Simulation summary

Formula, Space group, System, Functional, Remark, Result, lab value
orthorhombic MoHfGe, "Pnma, No. 62", +1.5% uniaxial strain along [010], GGA-PBEsol, -, N(E) within ~0.4 eV of EF 0.461 states/eV per atom; E_strain 1.613 meV/atom; tension-positive uniaxial stress 2.065 GPa, -
FeSi-type AlPt, -, -, HSE, -, N(E) within ~0.4 eV of EF 0.178 states/eV per atom, -
monoclinic ZrHfMgCaN₄, "P2/m, No. 10", -, MS-PBEl, -, theoretical band gap Eg 1.03 eV, -
trigonal Zn₃HgCd₂S₆, "P3m1, No. 156", -1% biaxial strain in the (10-10) plane, r²SCAN, without LO-TO splitting, ω_max(Γ) 344 cm-1, -
cubic SnCo₄Zr, "F4̄3m, No. 216", -, r²SCAN, -, formation energy -0.18 eV/atom, -
tetragonal Al₂CaSe₄, "I422, No. 97", -, optB88-vdW, -, cell volume per atom 25.4 Å³ per atom, -
monoclinic Mg₃BeTe₂S₂, "Cm, No. 8", -, GGA-PBEsol, doubtful, average electron effective mass 0.26 m₀, -
ilmenite-type SnCaO₃, -, -, rigid-ion Morse (force field), -, cell volume per atom 13.4 Å³ per atom, volume = 13.29 Å³/atom (diffraction)
BaNb2O6, C2/m, -, GGA-PBEsol, without LO-TO splitting, ω_max(Γ) 835 cm-1, -
NbRh3Al2, P4/mmm, on the lattice of NbRh3Ga2, GGA-PBEsol, -, lowest optical phonon frequency at Γ (imaginary shown as negative) 111.6 cm-1, -
trigonal Ag₂SrS₂, "P3̄m1, No. 164", -, GGA-PBEsol, -, Debye temperature derived from elastic moduli 260.0 K, -
orthorhombic ZrKF₅, "Immm, No. 71", -, PET-MAD-S 1.6 (machine-learned potential), without LO-TO splitting, ω_max(Γ) 597 cm-1, -
tetragonal Bi₂LaO₄I, "P4/mmm, No. 123", -, GGA-PBEsol, -, formation energy -1.99 eV/atom, -
BaWO4, P21/m, -, DFT-LDA, -, cell volume per atom 13.8 Å³ per atom, -
tetragonal ordered RhIn₀.₂Al₀.₈, "P4/mmm, No. 123", -, r2SCAN+SOC, -, formation energy -1.03 eV/atom, -
CsCl-type GaCo, -, +2% uniaxial strain along [001], PET-OMAD-S (machine-learned potential), without LO-TO splitting, ω_max(Γ) 241 cm-1, -
orthorhombic CuKSe, "Cmcm, No. 63", -, OFR2, -, formation energy -0.67 eV/atom, -
tetragonal MoZrGe₂Sb₂, "P4mm, No. 99", -, GGA-PBEsol, -, cell volume per atom 19.0 Å³ per atom, -
orthorhombic ordered Hf₀.₅Ti₀.₅S₂, "Imma, No. 74", -, GGA-PBEsol, -, arithmetic mean of the Voigt and Reuss shear moduli 31.71 GPa; polycrystalline Young's modulus (Hill) 78.30 GPa; largest normal-mode wavenumber at the simulation cell's Brillouin-zone center 347.2 cm-1; polycrystalline Poisson's ratio ν (Hill average) 0.234; longitudinal sound speed in the polycrystalline material 4.350 km/s; shear sound speed (polycrystalline) 2.562 km/s, -
tetragonal AgSrBa₂, "P4mm, No. 99", -, HSE, -, elastic stiffness c13 7.67 GPa; elastic stiffness c33 22.24 GPa; elastic stiffness c44 8.82 GPa; polycrystalline Poisson's ratio ν (Hill average) 0.242; longitudinal sound speed in the polycrystalline material 2.415 km/s; shear sound speed (polycrystalline) 1.409 km/s, -
zinc-blende ZnSe, F-43m, -, r2SCAN+D3(BJ)-ATM, -, theoretical band gap Eg 1.92 eV, band gap = 2.6 eV (0 K)
hexagonal Zn₃Ni₂Zr, "P6/mmm, No. 191", -, GGA-PBEsol, -, cell volume per atom 13.8 Å³ per atom, -
rhombohedral PtV₃Hf₂, "R3̄m, No. 166", -, GGA-PBEsol, -, lowest optical phonon frequency at Γ (imaginary shown as negative) 112.1 cm-1, -
monoclinic ordered Cd₀.₆Hg₀.₂Zn₀.₂S₀.₂Te₀.₈, "Cm, No. 8", -, Stillinger-Weber (force field), -, bulk elastic modulus 49 GPa, -
hexagonal GaKSi, "P6̄m2, No. 187", -, GAM, -, arithmetic mean of the Voigt and Reuss shear moduli 23.84 GPa; polycrystalline Young's modulus (Hill) 57.66 GPa; elastic stiffness c11 112.9 GPa; elastic stiffness c12 26.94 GPa; elastic stiffness c13 2.30 GPa, -
monoclinic Sn₃AlLu₂O₆, "C2/m, No. 12", -, MACE-MPA-0 (machine-learned potential), -, cell volume per atom 15.1 Å³ per atom, -
cubic SbRh₃, "Pm3̄m, No. 221", -, RPA@r2SCAN, -, formation energy -0.29 eV/atom, -
monoclinic LuLaLi₂Te₄, "P2/m, No. 10", -, GGA-PBEsol, -, bulk elastic modulus 35 GPa, -
BaPdSnSi2, I4mm, -, r²SCAN, without LO-TO splitting, ω_max(Γ) 279 cm-1, -
cubic Zn₄WHf, "F4̄3m, No. 216", -, DFT-LDA, -, formation energy -0.12 eV/atom, -
SrAuCuSi2, I-4m2, -1.6% uniaxial strain along [001], r²SCAN, -, theoretical band gap Eg 0.00 eV, -
orthorhombic ordered TiSe₀.₅S₀.₅, "Imma, No. 74", -, r²SCAN, -, formation energy -1.36 eV/atom, -